Relaxed structures from a DFT study of SiGe (F-43m) with V on 3.12% of the Si sites (7.3×10²⁰ cm⁻³); ordered alloy, periodic array of neutral dopants, at the undoped r2SCAN lattice

They can include metastable forms, forms that only their symmetry keeps from distorting, and reference structures, such as a clean host or a free molecule. Many lattices were held, and may come from another functional.

A doped cell (32 Ge, 31 Si and 1 V atoms, net moment 2.2 μB), relaxed in r2SCAN on the undoped crystal's lattice:
64
Lattice="11.0936 0 0 0 11.0936 0 0 0 11.0936" pbc="T T T"
Ge 0.006 0.007 0.001
Ge 8.322 2.775 0.003
Ge 5.552 5.55 0.01
Ge 2.776 8.32 0
Si 1.392 1.394 1.39
Si 6.922 1.377 1.375
Si 4.154 4.148 1.378
Si 9.72 4.175 1.374
Si 1.39 6.931 1.387
Si 6.953 6.947 1.378
Si 4.167 9.707 1.386
Si 9.708 9.712 1.387
Ge 5.517 2.74 2.736
Ge 8.357 5.58 2.737
Ge 8.321 0.006 2.773
Ge 11.091 2.776 2.773
Ge 2.78 5.547 2.774
Ge 0.012 8.332 2.772
Ge 5.55 8.317 2.774
Ge 2.771 11.088 2.773
Si 4.154 1.382 4.145
Si 9.716 6.947 4.142
Si 9.719 1.378 4.172
Si 1.386 4.164 4.16
V 6.934 4.162 4.16
Si 4.152 6.944 4.173
Si 1.392 9.708 4.155
Si 6.934 9.71 4.16
Ge 5.551 0.013 5.545
Ge 2.78 2.777 5.544
Ge 11.085 5.55 5.543
Ge 2.766 8.332 5.544
Ge 8.32 8.317 5.544
Ge 0.014 11.084 5.541
Ge 8.358 2.741 5.578
Ge 5.514 5.584 5.58
Si 1.391 1.39 6.928
Si 6.952 1.382 6.942
Si 9.718 4.148 6.942
Si 4.154 4.175 6.94
Si 1.387 6.932 6.928
Si 6.921 6.944 6.942
Si 4.167 9.711 6.928
Si 9.708 9.707 6.927
Ge 2.777 0.002 8.317
Ge 0.012 2.777 8.327
Ge 5.551 2.778 8.314
Ge 2.769 5.547 8.326
Ge 8.32 5.546 8.315
Ge 0.001 8.32 8.318
Ge 5.551 8.332 8.328
Ge 8.324 11.087 8.326
Si 4.167 1.39 9.703
Si 9.708 1.391 9.707
Si 1.393 4.16 9.703
Si 6.935 4.163 9.709
Si 4.167 6.932 9.708
Si 9.707 6.93 9.704
Si 1.389 9.709 9.705
Si 6.94 9.708 9.703
Ge 2.77 2.777 11.083
Ge 0.015 5.544 11.079
Ge 8.324 8.331 11.083
Ge 5.554 11.084 11.08
